formula & symmetry & case & theory & calculated E_gap [eV] & experimental value \\
\hline
tetragonal strontium ruthenium silicide SrRuSi3 (1 0 0) surface & I4mm & 4.2 Å film & DFT-PBEsol & 0.0 & - \\
trigonal indium tin bismuth antimonide In4Sn4Bi3Sb & P3m1 & - & DFT-HSE06 & 0.0 & - \\
tetragonal Al2SiS & I-42d & - & DFT-PBEsol & 1.0 & - \\
orthorhombic Ag-Au compound Ag5Au3 & Pmm2 & - & DFT-PBEsol & 0.0 & - \\
orthorhombic chromium zirconium tantalum carbide CrZrTaC3 (0 1 0) surface & Imm2 & 8.9 Å film & DFT-PBEsol & 0.0 & - \\
tetragonal sodium iron phosphide NaFeP & P4/nmm & - & WC & 0.0 & - \\
monoclinic titanium tin nitride Ti3Sn2N5 (1 0 0) surface & C2/m & 10.0 Å film & DFT (LDA) & 0.0 & - \\
monoclinic rubidium magnesium zinc selenide Rb2MgZn2Se4 & C2/m & - & DFT-HSE06 & 2.9 & - \\
orthorhombic V3SiC (0 0 1) surface & Pnma & 11.1 Å film & DFT-HSE06 & 0.0 & - \\
CsO & Cmce & (110) surface, 13.3 Å film & DFT-r2SCAN & 1.6 & - \\
avogadrite (KBF4) & Pnma & (0 1 0) surface plane, 8.2 Å film & DFT-HSE06 & 9.3 & - \\
rhombohedral ordered Ga0.8Al0.2P & R3m & - & HSEsol & 2.2 & - \\
tetragonal Mg-Zr-Ti compound MgZr2Ti (1 1 0) surface & P4/mmm & 8.5 Å film & HISS & 0.0 & - \\
monoclinic Cu-Zn-Al compound Cu4ZnAl (0 1 0) surface & C2/m & 7.0 Å film & DFT-HSE06 & 0.0 & - \\
V2SeS & Pmc21 & - & DFT (LDA) & 0.0 & - \\
orthorhombic indium bromide InBr2 (0 0 1) surface & Pnna & 5.2 Å film & DFT-HSE06 & 3.9 & - \\
Co2Ag2Cu & C2/m & (001) surface, 11.0 Å film & DFT-HSE06 & 0.0 & - \\
TiPdAu & I4mm & (110) surface, 9.4 Å film & MVS & 0.0 & - \\
tetragonal Nb-W-Mo compound NbW2Mo4 (1 0 0) surface & I4mm & 6.3 Å film & DFT-HSE06 & 0.0 & - \\
tetragonal Mn-Co-Ga compound Mn3Co4Ga (1 0 0) surface & I4/mmm & 4.0 Å film & DFT-r2SCAN & 0.0 & - \\
trigonal magnesium gallium sulfide Mg2Ga2S5 & P-3m1 & two-dimensional structure, 2 layers & rVV10 & 1.1 & - \\
Cr-Co compound CrCo3 & - & (0001) slab, about 8 Å thick, with Ir for the outermost Co & HSE12 & 0.0 & - \\
CoNi4Pd & P4/mmm & - & DFT-HSE06 & 0.0 & - \\
cubic Li-Ta-Co-Al compound LiTaCoAl (1 1 0) surface & F-43m & 4.2 Å film & DFT (LDA) & 0.0 & - \\
orthorhombic Fr2GeAs2 & Ibam & - & DFT-HSE06 & 1.3 & - \\
monoclinic lanthanum silver oxide La2Ag2O5 & C2/m & - & mBEEF & 0.0 & - \\
tetragonal NbYO4 (0 0 1) surface & - & 5.4 Å film & DFT-r2SCAN & 4.7 & bulk NbYO4 (C2/c): band gap 4.4 eV (transmittance) \\
rhombohedral rubidium chromium selenide RbCrSe2 & R-3m & - & PBEsol+DMFT & 1.4 & - \\
Cu3Ge & I4/mmm & (100) surface, 14.7 Å film & DFT-PBEsol & 0.0 & - \\
CoNi2Te2 & Ibam & (010) surface, 5.2 Å film & DFT-HSE06 & 0.0 & - \\
orthorhombic Zn2NI (1 0 0) surface & Pnma & 9.5 Å film & DFT-HSE06 & 2.3 & - \\
monoclinic copper nickel zinc silicide CuNiZn2Si & P2/m & - & DFT-HSE06 & 0.0 & - \\